Mg2Cl3Br (P3m1) was studied in HSE06@PBE, where its calculated widest gap near the Fermi level equals 5.801 eV and its calculated gap between filled and empty levels equals 5.801 eV.
Within DFT-r2SCAN, Cd on the In site in indium gallium scandium antimonide InGaScSb3 (I4mm) (1 in 5) is found to have a substitution energy of 0.29 eV.
the cobalt nickel silicide CoNiSi4 (C2/m) was studied in DFT-PBEsol, where its density of states within about 0.4 eV of the Fermi level equals 0.185 states/eV per atom.
Within DFT (LDA), O substituting for N (next to 2 Al and 4 Ga) in Al2GaN3 (I4/mmm) (1 in 15) (remark: doubtful: it includes the strain energy of another functional's geometry) is found to have a substitution energy of -0.81 eV.
A two-dimensional (2D) nanosheet of PbTl2GeTe2 (R3m) (1 layer) was studied in PBE+D3(BJ), where its density of states within about 0.2 eV of the Fermi level equals 0.062 states/eV per atom.
Within DFT-HSE06, anatase titanium(IV) oxide is found to have a calculated smallest direct gap of 3.825 eV. When it is measured, the smallest direct gap is 3.98 eV (anatase, experiment quoted from earlier work).
Within DFT-PBE, the (110) surface of vanadium niobium carbide VNbC2 (P4/mmm) (4.4 Å film) is found to have a work function of 3.61 eV.
The (101) surface of strontium nickel germanide SrNi2Ge2 (I4/mmm) (11.5 Å film) was studied in WC, where its density of states within about 0.2 eV of the Fermi level equals 0.667 states/eV per atom.
a (110)-oriented chalcopyrite copper aluminium disulphide surface (7.5 Å film) was studied in DFT (LDA), where its electron affinity equals 3.89 eV.
Within PET-MAD-S 1.6 (machine-learned potential), Zn3SnTe4 (Pm-3m) is found to have a formation energy of -0.23 eV per atom.
Within DFT-PBEsol, the (001) surface of lithium copper fluoride LiCu2F5 (Cmcm) (4.9 Å film) is found to have a mean distance to the nearest neighbour of 1.873 Å, a distance between the film's outermost nuclei of 3.072 Å and a shortest distance between two atoms of 1.799 Å.
Within DFT-PBE, a (100)-oriented rutile-type iridium(IV) oxide surface (11.4 Å film) is found to have a work function of 6.17 eV.
a (11-20)-oriented NbSiC2 surface (R3m) (6.4 Å film) was studied in DFT (LDA), where its electron affinity equals 4.39 eV.
Within HSE06@PBE, a two-dimensional (2D) nanosheet of Mo2Se3Te (remark: doubtful) is found to have an ionization potential of 5.06 eV.
Within DFT-PBE, a (11-20) slab of Al2CTe (about 7 Å thick (on the ordered crystal's own axes)) is found to have an electron affinity of 3.86 eV.
Within DFT-PBE, a neutral In-on-N antisite in rock-salt InN (Fm-3m) (32-atom cell) (remark: doubtful) is found to have a density of states within about 0.4 eV of the Fermi level of 0.224 states/eV per atom.